Calculated properties

| compound | space group | case | theory | result | experimental value |
|---|---|---|---|---|---|
| monoclinic CaO3(BrO3) | P21/m | - | r²SCAN | E_form -0.68 eV per atom | - |
| YAg2BS4 | I-42m | - | r²SCAN | calculated band gap 0.32 eV | - |
| Ca2CrOsO6 | P21/m | - | r2SCAN+U | E_form -2.46 eV per atom | - |
| orthorhombic MnO(OH) | Pmn21 | - | r2SCAN+rVV10 | E_form -1.75 eV per atom | MnO(OH) (monoclinic, P21/c): formation enthalpy = -577 kJ/mol, or -1.5 eV/atom (298 K) |
| monoclinic Ac2ThGeSe3 | Cc | - | r2SCAN+rVV10 | volume per atom 28.1 Å³ per atom | - |
| rhombohedral Ba5Mn2Te2F10 | R-3m | - | r2SCAN with spin-orbit coupling, self-consistent | magnetic anisotropy constant K (r²SCAN, self-consistent) -0.41 MJ/m³; MAE per magnetic atom (r2SCAN, self-consistent) -0.552 meV | - |
| orthorhombic BaCu2S2 | Pnma | - | DD-r2SCANH with spin-orbit coupling | calculated band gap 2.13 eV | band gap = 2.3 eV (α) |
| RbKAuSb | Pmmn | - | r2SCAN+rVV10 | magnetic moment per atom 0.00 μB/atom | - |
| barite-type RbClO4 | - | - | G0W0 with the Bethe-Salpeter equation (from r2SCAN) | calculated G0W0+BSE optical gap 7.92 eV; lowest direct excitonic transition energy from G₀W₀ and the Bethe–Salpeter equation 7.94 eV; calculated exciton binding energy included in the optical gap 2.07 eV | - |
| orthorhombic CNCl3 | P212121 | - | r2SCAN+D4 | calculated minimum direct band gap 4.45 eV | - |
| rhombohedral KCu4Ga2 | R-3m | - | r2SCAN+rVV10 | magnetic moment per atom 0.00 μB/atom | - |
| orthorhombic ordered RbIn0.5Ga0.5H2 | Pmma | start: r²SCAN | G0W0@r2SCAN | G0W0-corrected r2SCAN minimum direct band gap 1.59 eV; energy difference between the lowest direct and fundamental quasiparticle gaps (G₀W₀, r²SCAN starting point) 0.00 eV | - |
| orthorhombic Na2CrMnAs2 | Pccm | - | r²SCAN | volume per atom 20.1 Å³ per atom | - |
| Ag5(HF2)2F8 | C2/m | - | r²SCAN | E_form -1.35 eV per atom | - |
| orthorhombic LaCrO3 | Pnma | - | HSE | calculated band gap 4.40 eV | optical gap = 3.4 eV (orthorhombic, optical measurement) |
| triclinic MnV2O5 | P-1 | - | r2SCAN+U | calculated density 4.03 g cm⁻³; energy above the convex hull of competing phases 37 meV/atom | - |
| orthorhombic NaCoF3 | Pnma | - | r2SCAN+U | volume per atom 11.7 Å³ per atom | volume = 11.83 Å³/atom (293 K, diffraction) |
| cubic CaFe2O4 | Fd-3m | - | r2SCAN+U | calculated density 4.20 g cm⁻³; energy above the convex hull of competing phases 84 meV/atom | CaFe2O4 (Pnma): density = 4.68 g/cm³ |
| orthorhombic RbLiBeF4 | Pna21 | - | r²SCAN | optical dielectric constant calculated with r2SCAN 1.85 | - |
| orthorhombic SrCo2AsN | Cmcm | double counting: fixed, kelvin: 600 | PBEsol+DMFT at 600 K with a fixed double counting, paramagnetic | DMFT gap in the paramagnetic phase 0.0 eV; ratio of the DMFT effective mass to the band mass 1.6; DMFT Sommerfeld coefficient Cel/T per formula unit 20.4 mJ/(mol K²); maximum persistent local magnetic moment along one axis in the paramagnetic state (DMFT) 0.4 μ_B; highest DMFT-calculated instantaneous local moment along the quantization axis 1.56 μ_B | - |
| perovskite KMgF3 | - | - | an optimally tuned hybrid (PBE-based) | calculated Eg,dir − Eg,fund (OT hybrid functional) 0.29 eV; tuned fraction of short-range exact exchange 46.5 %; spatial spread of the Wannier orbital on which the hybrid functional is tuned 0.67 Å² | - |
| orthorhombic Li3TaO4 | Pmn21 | - | HSE | calculated band gap 7.02 eV | Li3TaO4 (alloy, Fm-3m): band gap = 4.65 eV |
| PaZrAs2 | P4/nmm | - | r²SCAN | E_form -1.21 eV per atom | - |
| Hf2SiTe2 | R3m | - | r2SCAN+rVV10 | E_form -0.77 eV per atom | - |